First-principles data

Task: estimate the PET-OMat-S (machine-learned potential) result for AsBInP (No. 31).
Answer: Hill shear modulus 50.54 GPa and VRH-averaged elastic modulus E 125.8 GPa

Task: estimate the GGA-PBE result for ClFPb (No. 194).
Answer: a-axis length 4.257 Å, lattice constant c 8.388 Å, density 6.601 g/cc, mean distance to the closest neighbouring atom 2.716 Å, shortest Pb–X distance (X in the first shell) 2.458 Å and maximum first-shell bond length around lead 2.458 Å
In experiments on ClFPb (tetragonal, P4/nmm), the density is 7.05 g/cm³ (298 K).

Q: What does r²SCAN give for arsenopyrite AsFeS (-1% (100) biaxial strain)?
A: The calculated lowest direct bandgap is 1.112 eV.
Experimentally, unstrained AsFeS (P21/c) has a band gap of 0.78 eV.

Q: What does GGA-PBE give for brownmillerite In₂O₅Sr₂ (-3% uniaxial deformation along [001], cell otherwise fixed)?
A: The E_strain is 7.634 meV/atom and the σ (uniaxial, tension positive) is -4.948 GPa.

Q: What does GGA-PBE give for Al₂GaN₃ (No. 71) (-1% (001) biaxial strain)?
A: The V/N is 8.7 Å³ per atom.

Q: What does PW91 give for AgCuPd₂ (No. 12) (keeping the Pd₂AuAg lattice)?
A: The electronic DOS g(E_F) is 0.561 states/eV per atom and the Fermi velocity averaged over the Fermi surface is 5.339 10⁵ m/s.

Task: estimate the vdW-DF-C09 result for Ca2MgH4P2O10 (P-1) (+2% biaxial strain in the (001) plane, other dimensions held).
Answer: directionally averaged hole effective mass (harmonic mean) 3.106 m_0

Task: estimate the GGA-PBE result for YCoGa5 (P4/mmm).
Answer: V/N 17.4 Å³ per atom

Task: estimate the MACE-MPA-0 (machine-learned potential) result for AlLuO₆Sc₂ (No. 146).
Answer: V/N 11.4 Å³ per atom

Q: What does r²SCAN give for B2 MnPd (No. 221)?
A: The largest local magnetic moment (spin contribution) is 4.175 μB.
Experimentally, MnPd (P4/mmm) has an ordered moment of 4.4 μB (for Mn, neutron diffraction).

Task: estimate the WC result for cubic O₃RuSr (remark: doubtful).
Answer: magnetic moment per atom 0.29 Bohr magnetons per atom
Experimentally, O3RuSr (orthorhombic perovskite, Pnma) has a saturation moment per atom of 0.32 μB (single crystal, magnetization).

Task: estimate the revPBE result for Sr2ZrTiO6 (P4/mmm) (P4/mmm order with 33% unlike pairs) (remark: doubtful: it includes the strain energy of another functional's geometry).
Answer: relative energy vs. Fm3̄m ordering 16.98 meV/atom